Calculated properties

* CdMg3O4 (space group C2/m): vdW-DF-C09 hole mass (harmonic mean over directions) 1.216 m_e
* Pd5La (space group P6/mmm), (0001) biaxial strain, ε = -1.5%: DFT (r2SCAN) strain normal to the (0001) plane 1.248 %
* SiNbTa2O8 (space group P-4m2): DFT-PBE density 7.952 g/cm³, mean distance to the nearest neighbour 1.983 Å, lattice constant a 3.500 Å, lattice constant c 10.41 Å, mean distance from the Nb site to its 4 nearest neighbours 2.005 Å
* MoSSe (space group P-6m2): PBE+D3(BJ) electron effective mass 0.64 electron masses
* orthorhombic perovskite NbRbO3: DFT-PBEsol lattice constant a 3.984 Å, lattice constant b 5.794 Å, lattice constant c 5.821 Å, density 5.595 g/cm³, mean distance to the nearest neighbour 2.081 Å, shortest distance from Nb to its first shell of neighbours 1.868 Å; vs experiment: a = 3.994, b = 5.822, c = 5.865 Å (orthorhombic perovskite, single crystal, 293 K, single-crystal XRD, on the paper's own axes)
* GaZn4Ni5 (space group P4/m): DFT-PBE lowest optical phonon at the zone centre (negative if imaginary) 71.63 cm⁻¹
* Fe3PdNi2 (space group C2/m), +2% biaxial strain in the (001) plane, other dimensions held: DFT-PBEsol density of states within about 0.2 eV of the Fermi level 0.860 states/eV per atom, spin polarisation near the Fermi level -61.84 %, largest spin moment on one atom 2.791 μB, energy relative to the unstrained cell 11.90 meV/atom, mean in-plane stress, positive in tension 7.926 GPa
* TiReS4 (space group P-6m2): r²SCAN+D3(BJ) magnetic moment 0.12 μB per atom
* Sn2GeSi5 (space group Cm): DFT-PBEsol lattice constant a 8.075 Å, lattice constant b 8.130 Å, lattice constant c 5.738 Å, density 3.971 g/cm³, mean distance to the nearest neighbour 2.441 Å, β of the conventional cell 90.24 °
* GaAlBP3 (space group C2221): DFT-PBE lattice constant a 5.236 Å, lattice constant b 15.42 Å, lattice constant c 5.146 Å, density 3.204 g/cm³, mean distance to the nearest neighbour 2.135 Å, shortest distance from P to its first shell of neighbours 2.015 Å
* Zn3Hg3Mg2S8 (space group P3m1), (0001) biaxial strain, ε = +2%: DFT-PBE lattice constant a 4.113 Å, lattice constant c 26.15 Å, density 4.781 g/cm³, mean distance to the nearest neighbour 2.453 Å, shortest distance from Zn to its first shell of neighbours 2.352 Å, longest distance from Zn to its first shell of neighbours 2.471 Å
* ScSbS3, two-dimensional crystal: hybrid DFT (HSE06) theoretical smallest direct gap 2.164 eV
* Ba2ZrS4 (space group I4/mmm), +1% biaxial strain in the (001) plane: HSE06@PBE theoretical smallest direct gap 1.802 eV
* Se (space group P3121), [0001] axis strained by +1.5%, remaining dimensions unchanged: PBE+D3(BJ) (remark: doubtful: the k-points may have missed a band edge, or a crossing of bands) hole mass (harmonic mean over directions) 0.245 m_e; vs experiment: unstrained Se (trigonal, P3121): hole mass = 1.4 m_e (density-of-states)
* WInO2 (space group R-3m): DFT-PBEsol (remark: doubtful) mean Fermi velocity 6.530 10⁵ m/s
* TiRuBa2O6 (space group P4/mmm): DFT-PBEsol formation energy -2.56 eV per atom
* In2NSb (space group P-4m2): HSEsol theoretical band gap 0.00 eV
* Al3GaP2N6 (space group P3m1): DFT-PBE volume 11.3 Å³ per atom
* Ga2Y (space group P6/mmm), [0001] axis strained by +3%, remaining dimensions unchanged: DFT (r2SCAN) (remark: doubtful: the differences between the cells may be largely numerical noise or rounding) lowest optical phonon at the zone centre (negative if imaginary) 55.57 cm⁻¹
* TaBaO3 (space group Pm-3m), (111) biaxial strain, ε = +2%: r²SCAN+rVV10 theoretical band gap 0.00 eV
* NbNaO2 (space group P63/mmc): DFT-PBEsol static dielectric constant 10.8
* GeSi11 (space group Pmm2), under uniaxial strain of +1% in the [010] direction: DFT (LDA) electron effective mass 0.26 electron masses
* MoWSe2Te2 (space group P-6m2): r²SCAN+D3(BJ) lattice constant a 3.416 Å, lattice constant c 13.56 Å, density 8.399 g/cm³, mean distance to the nearest neighbour 2.628 Å, shortest distance from W to its first shell of neighbours 2.703 Å, longest distance from W to its first shell of neighbours 2.703 Å
* MnMgSeTe (space group Pmm2): PET-OMat-S (machine-learned potential) (remark: not the ground state) formation energy -0.65 eV per atom
* WCdMg2Te6 (space group Pmmn): SCAN (remark: doubtful: it includes the strain energy of another functional's geometry) energy relative to the Imm2 structure -16.03 meV/atom
* In2ClI (space group Amm2): DFT (LDA) theoretical smallest direct gap 0.967 eV
* LaAl2Ge2 (space group P-3m1), +1.5% biaxial strain in the (0001) plane: DFT-PBEsol volume 22.4 Å³ per atom; vs experiment: unstrained LaAl2Ge2 (P-3m1): volume = 22.43 Å³/atom (diffraction)
* NiIn4 (space group Ccce), +2% biaxial strain in the (001) plane: DFT-PBE longest distance from In to its first shell of neighbours 3.193 Å
* LaCo2As2 (space group I4/mmm), +3% biaxial strain in the (001) plane: MS2 magnetic moment 0.38 μB per atom; vs experiment: unstrained LaCo2As2 (I4/mmm): saturation moment per atom = 0.2 μB (single crystal, 2 K, magnetization against field)
* PbSi5C3Ge3 (space group P3m1): PET-MAD-S 1.6 (machine-learned potential) formation energy 0.21 eV per atom
* HfSiN2O (space group Cc): r²SCAN+rVV10 (remark: doubtful) hole mass (harmonic mean over directions) 1.855 m_e
* Na2KScF6 (space group Fm-3m): MS2 theoretical band gap 5.48 eV